Q: What does GGA-PBEsol give for a (110) slab of CsLiPbSe2 (space group C2/m, no. 12) (d_slab = 8.6 Å)?
A: The calculated E_gap is 1.89 eV.

Q: What does GGA-PBEsol give for an Ag-for-Ru substitution in CaRuRhC2 (space group I-4m2, no. 119) (1 in every 5 substituted)?
A: The energy of substitution is 2.31 eV.

Task: estimate the DFT-LDA result for Hf2ZrSeTe5 (space group P3m1, no. 156) (remark: doubtful: it includes the strain energy of another functional's geometry).
Answer: E_f -0.90 eV per atom

Q: What does r²SCAN give for the (101) surface of BaCaGa (space group P4/nmm) (4.3 Å film)?
A: The workfunction is 2.36 eV.

Q: What does r²SCAN give for a neutral Pt monovacancy in TiCo4Pt (space group F-43m, no. 216) (24-atom simulation cell) (remark: doubtful)?
A: The mean radial displacement of the defect's first coordination shell (positive outward) is 0.002 Å and the max. displacement of host atoms is 0.004 Å.

Q: What does GGA-PBEsol give for CsLiCdO2 (space group P-1, no. 2) (remark: doubtful: it relaxed to a cell whose proportions differ from the given one's by over 8%)?
A: The lowest zone-center optical phonon frequency (negative if imaginary) is 42.21 cm-1.

Q: What does r²SCAN give for tetragonal GeP (space group I4mm, no. 107)?
A: The unit-cell parameter a is 3.535 Å, the c-axis length is 5.723 Å, the crystal density is 4.810 g cm⁻³, the mean nearest-neighbour (NN) spacing is 2.384 Å and the smallest interatomic separation is 2.384 Å.
In experiments on it, a = 3.544, c = 5.581 Å (tetragonal high-pressure phase (distorted NaCl), quenched, X-ray precession photographs) and the density is 4.9 g/cm³ (tetragonal high-pressure phase (distorted NaCl), quenched, X-ray density).

Q: What does GGA-PBEsol give for a (101) slab of MnAl (space group P4/mmm, no. 123) (d_slab = 10.7 Å)?
A: The mean nearest-neighbour (NN) spacing is 2.563 Å, the height difference between the highest and lowest nuclei in the film is 8.762 Å and the smallest interatomic separation is 2.547 Å.

Task: estimate the HSE result for the (100) surface of HPN2 (space group P212121) (9.3 Å film).
Answer: calculated E_gap 3.43 eV

Task: estimate the HSE result for Mg substituting for Ir in NbIr3 (space group Pm-3m) (1 in 24).
Answer: density of electronic states g(E) within roughly 0.4 eV on either side of the Fermi level 0.278 states/eV per atom

Task: estimate the PBE0 result for N substituting for O in Ba2MnWO6 (space group I4/mmm) (1 in 18) (remark: not the ground state).
Answer: calculated width of the largest electronic gap close to EF 1.545 eV, calculated E_LUMO − E_HOMO 1.545 eV, net μ_spin per cell 14 μB and largest on-site spin moment 4.318 μB

Q: What does HSEsol give for a (100) slab of AgCu2Al (space group Pmmn, no. 59) (d_slab = 8.6 Å)?
A: The calculated E_gap is 0.00 eV.

Task: estimate the GGA-PBEsol result for MnCu4Sn (space group Cm).
Answer: density of electronic states g(E) within roughly 0.4 eV on either side of the Fermi level 0.291 states/eV per atom and largest on-site spin moment 3.978 μB
As measured, MnCu4Sn (F-43m) has an ordered moment of 4.7 μB (for Mn, at 22 K, by neutron diffraction).

Task: estimate the HSE result for Ga2AlP2Sb (space group Cm, no. 8).
Answer: calculated lowest direct bandgap 1.554 eV

Q: What does r2SCAN+rVV10 give for a (11-20) slab of K2MgCoH6 (space group P-3m1, no. 164) (d_slab = 8.6 Å)?
A: The workfunction is 2.56 eV.

Task: estimate the GGA-PBEsol result for a thin (10-10)-oriented layer of Mg3Sc3Pd2Au (~12 Å thick, indexed on the ordered crystal's axes, outermost Mg replaced by Cd).
Answer: workfunction 3.72 eV

Task: estimate the HSE result for BeZn3O4 (space group Pmn21).
Answer: calculated width of the largest electronic gap close to EF 3.478 eV and calculated E_LUMO − E_HOMO 3.478 eV

Q: What does PBEsol+SOC give for a thin (110)-oriented layer of Ir2Co2NiAl5 (film thickness ca. 8 Å, Miller indices {101} referred to the underlying tetragonal lattice)?
A: The density of electronic states g(E) within roughly 0.2 eV on either side of the Fermi level is 0.605 states/eV per atom.

Task: estimate the PET-OMat-S (machine-learned potential) result for Mn2Co4PdPtNi8 (space group I-42m, no. 121).
Answer: Voigt–Reuss–Hill shear modulus 85.40 GPa, modulus of elasticity (Hill average) 216.5 GPa, highest Γ-point phonon frequency of the simulation cell 274.7 cm-1, enthalpy of mixing ΔH_mix from the P-4m2 end members MnCo2PdNi4 and MnCo2PtNi4 -1.215 meV/atom, polycrystalline Poisson's ratio ν (Hill average) 0.268 and longitudinal sound speed in the polycrystalline material 5.193 km s⁻¹

Task: estimate the GGA-PBEsol result for a (100) slab of CrFeCo2 (space group I-4m2, no. 119) (d_slab = 6.9 Å) (remark: doubtful).
Answer: mean nearest-neighbour (NN) spacing 2.387 Å, height difference between the highest and lowest nuclei in the film 5.237 Å and smallest interatomic separation 2.359 Å

Q: What does r²SCAN give for a N-for-O substitution in La3GaO (space group R-3m, no. 166) (1 in every 7 substituted)?
A: The density of electronic states g(E) within roughly 0.4 eV on either side of the Fermi level is 0.619 states/eV per atom.

Q: What does r²SCAN give for a Cl-for-Se substitution in YScSe2 (space group R-3m, no. 166) (1 in every 14 substituted) (remark: doubtful)?
A: The energy of substitution is 1.09 eV.

Task: estimate the GGA-PBEsol result for a Mn-for-Pt substitution in L12 CoPt3 (1 in every 24 substituted).
Answer: unit-cell parameter a 3.823 Å, average distance from the impurity site to the 12 nearest atoms 2.678 Å and atomic volume change ΔΩ/Ω0 -0.574 %

Q: What does DD-r2SCANH give for Ba2ZnO2Cl2 (space group C2/m, no. 12)?
A: The calculated width of the largest electronic gap close to EF is 6.993 eV and the calculated E_LUMO − E_HOMO is 6.993 eV.

Task: estimate the optB88-vdW result for a (101) slab of HfTa4Si3 (space group I4/mcm, no. 140) (d_slab = 6.8 Å) (remark: doubtful: it includes the strain energy of another functional's geometry).
Answer: surface formation energy 2.18 J/m²

Task: estimate the GGA-PBEsol result for Sc2MnNi3 (space group P6_3/mmc, no. 194).
Answer: unit-cell parameter a 4.909 Å, c-axis length 7.812 Å, crystal density 6.537 g cm⁻³, mean nearest-neighbour (NN) spacing 2.551 Å and average bond length from Mn to its 6 closest atoms 2.426 Å

Task: estimate the GGA-PBEsol result for ScZrZn2 (space group Fm-3m, no. 225) (remark: without LO-TO splitting).
Answer: top zone-centre optical mode 233 cm-1

Task: estimate the HSE result for a (110) slab of TaPt (space group P4/nmm, no. 129) (d_slab = 7.1 Å) (remark: doubtful: it includes the strain energy of another functional's geometry).
Answer: surface formation energy 2.23 J/m²

Task: estimate the mBEEF result for a (11-20) slab of LiBaBi (space group P6_3/mmc, no. 194) (d_slab = 9.9 Å).
Answer: ionization potential 3.29 eV

Task: estimate the HSE result for a Ga-for-Al substitution (next to 8 Al and 4 Ti) in TiTaAl4 (space group I-4m2, no. 119) (1 in every 16 substituted) (remark: doubtful: it includes the strain energy of another functional's geometry).
Answer: energy of substitution -0.04 eV

Task: estimate the r²SCAN result for an Ag-for-Bi substitution in Bi2O2Se (space group I4/mmm, no. 139) (1 in every 10 substituted).
Answer: energy of substitution 2.31 eV

Q: What does PET-OMAD-S (machine-learned potential) give for a (10-10) slab of BaMo3Se3 (space group P6_3/m, no. 176) (d_slab = 7.7 Å)?
A: The surface formation energy is 0.32 J/m².